DFT results

In6N4PAs (space group P3m1, trigonal) | PET-OMAD-S (machine-learned potential) | average volume per atom: 18.8 Å³/atom
YRhTe (space group F-43m, cubic) | OFR2 | average volume per atom: 22.4 Å³/atom
Hf5Ru3 (space group P4/mmm) | vdW-DF3-opt1 | average volume per atom: 17.6 Å³/atom
Cd4ZnTe5 (space group I-4m2, tetragonal) | rev-vdW-DF2 | average volume per atom: 34.7 Å³/atom
Ta2AuAl (space group I4/mmm, tetragonal) | SCAN | average volume per atom: 16.3 Å³/atom
Mg2AuSn (space group P4/mmm, tetragonal) | DFT-r2SCAN | average volume per atom: 20.5 Å³/atom
HfZrRu2Sn2 (space group P-4m2, tetragonal) | DFT-HSE06 | average volume per atom: 21.0 Å³/atom
CuAu-ordered Ga2AsP | DFT-r2SCAN | average volume per atom: 21.5 Å³/atom
PtNi3S6 (space group R3, rhombohedral) | DFT-r2SCAN | average volume per atom: 15.5 Å³/atom
trigonal Li2ZrF6 | DFT-PBEsol | average volume per atom: 11.1 Å³/atom; vs lab value: volume = 11.09 Å³/atom (diffraction)
Ag2Ga2SeTe3 (space group C2) | DFT-PBEsol | average volume per atom: 28.4 Å³/atom
GeHf2SiSb2 (space group P-4m2, tetragonal) | r²SCAN+D3(BJ) | average volume per atom: 19.9 Å³/atom
NaLiS (space group F-43m, cubic) | DFT (LDA) | average volume per atom: 18.5 Å³/atom
Y2H2SeS3 (space group Pm, monoclinic) | r²SCAN+D3(BJ) | average volume per atom: 21.9 Å³/atom
GeSi2 (space group I41/amd, tetragonal), ε_biax = +1.6% in the (001) plane | Tersoff (force field) | average volume per atom: 21.2 Å³/atom
ZnS (space group P6222) | SCAN+rVV10 | average volume per atom: 17.5 Å³/atom; vs lab value: ZnS (16-layer polytype, P63mc): volume = 19.78 Å³/atom (diffraction)
FeNO2F6 (space group Cmmm, orthorhombic), P = 6 GPa | HSE06+D3(BJ) | average volume per atom: 10.5 Å³/atom
BaVPO6 (space group P312) | MS1 | average volume per atom: 13.0 Å³/atom; vs lab value: BaVPO6 (P21/c): volume = 13.70 Å³/atom (diffraction)
K4SiCN4 (space group C2/m, monoclinic) | DFT-PBEsol | average volume per atom: 19.6 Å³/atom
In4AlPAs4 (space group Imm2, orthorhombic) | DFT-HSE06 | average volume per atom: 26.7 Å³/atom
CsPbBr3 (space group Cmcm) | r²SCAN+SOC | average volume per atom: 38.8 Å³/atom; vs lab value: CsPbBr3 (Pnma): volume = 39.83 Å³/atom (diffraction)
Cu2HfAs2 (space group P-3m1, trigonal) | DFT-PBEsol | average volume per atom: 16.5 Å³/atom
Cu2ZnSnSeSTe2 (space group Cm, monoclinic) | r²SCAN+D3(BJ)-ATM | average volume per atom: 24.6 Å³/atom
YCo2Ge2 (space group I4/mmm, tetragonal) | AM05 | average volume per atom: 15.4 Å³/atom